Computed values

According to GGA-PBEsol, ScBiMn2O6 (R3) (remark: doubtful: it includes the strain energy of another functional's geometry) has a formation energy from the elements of -2.06 eV atom⁻¹.

At the GGA-PBEsol level, Mn5Si3-type Ta5Si3 shows a formation energy from the elements of -0.56 eV atom⁻¹. Measurements on Ta5Si3 (I4/mcm) find a formation enthalpy of -335 kJ/mol (298 K).

According to DFT-LDA, Si7C3Ge4 (R3m) (remark: doubtful: it includes the strain energy of another functional's geometry) has a formation energy from the elements of 0.33 eV atom⁻¹.

At the PW91 level, HfZrCuP (P2_1/m) shows a formation energy from the elements of -0.81 eV atom⁻¹.

At the GGA-PBE level, Sm3Y3V3Fe20 (R3m) shows a formation energy from the elements of -0.02 eV atom⁻¹.

According to GGA-PBEsol, FeNiO2 (Fd-3m) (remark: not the ground state; doubtful: it includes the strain energy of another functional's geometry) has a formation energy from the elements of -0.64 eV atom⁻¹.

At the PBE+D3(BJ) level, Be2BiCl (P3m1) shows a formation energy from the elements of 0.23 eV atom⁻¹.

At the PBEsol+D3(BJ) level, Ga3NP2 (P3m1) shows a formation energy from the elements of -0.29 eV atom⁻¹.

At the DFT-LDA level, SrAg2Al2 (I4/mmm) shows a formation energy from the elements of -0.28 eV atom⁻¹.

According to GGA-PBE, MgTi2Co2 (P4/mbm) has a formation energy from the elements of -0.25 eV atom⁻¹.

According to GGA-PBE, In5Al2Sb7 (R3m) has a formation energy from the elements of -0.12 eV atom⁻¹.

At the PET-OMat-S (machine-learned potential) level, Sn4C3Ge (Pmm2) (remark: doubtful: it includes the strain energy of another functional's geometry) shows a formation energy from the elements of 0.84 eV atom⁻¹.

According to r2SCAN meta-GGA, Mg5Cu2O7 (C2/m) (remark: doubtful) has a formation energy from the elements of -2.29 eV atom⁻¹.

At the GGA-PBEsol level, CdAg (Pm-3m) shows a formation energy from the elements of -0.07 eV atom⁻¹. Experiment gives CdAg (Pm-3m) a formation enthalpy of -10.9 kJ/mol (298 K).

At the MACE-MPA-0 (machine-learned potential) level, Re3Pd5 (Pmm2) shows a formation energy from the elements of 0.02 eV atom⁻¹.

At the GGA-PBE level, CoPtNi2 (Pmm2) shows a formation energy from the elements of -0.02 eV atom⁻¹.

At the GGA-PBE level, TaSbO5 (Pmma) shows a formation energy from the elements of -1.84 eV atom⁻¹.

At the DFT-LDA level, AgInFe4O8 (F-43m) (remark: not the ground state; doubtful: it includes the strain energy of another functional's geometry) shows a formation energy from the elements of -1.31 eV atom⁻¹.

At the SevenNet-0 (machine-learned potential) level, MoTiSe3Te (P2_1/m) (remark: doubtful: it includes the strain energy of another functional's geometry) shows a formation energy from the elements of -0.83 eV atom⁻¹.

At the PET-OMAD-S+D3(BJ) (machine-learned potential) level, wurtzite GaN (P6_3mc) shows a formation energy from the elements of -0.68 eV atom⁻¹. Experiment gives it a formation enthalpy of -130 kJ/mol (a quantity whose measured values have been debated).

At the GGA-PBE level, YSc3InN5 (Cm) (remark: doubtful: it includes the strain energy of another functional's geometry) shows a formation energy from the elements of -1.39 eV atom⁻¹.

According to PBE+D3(BJ), LaGaSe3 (R-3c) (remark: doubtful: it includes the strain energy of another functional's geometry) has a formation energy from the elements of -1.14 eV atom⁻¹.

At the DFT-LDA level, InCuO (C2/m) (remark: doubtful: it includes the strain energy of another functional's geometry) shows a formation energy from the elements of -0.54 eV atom⁻¹.

At the PET-OMat-S (machine-learned potential) level, CrNiP2 (P-3m1) shows a formation energy from the elements of -0.46 eV atom⁻¹.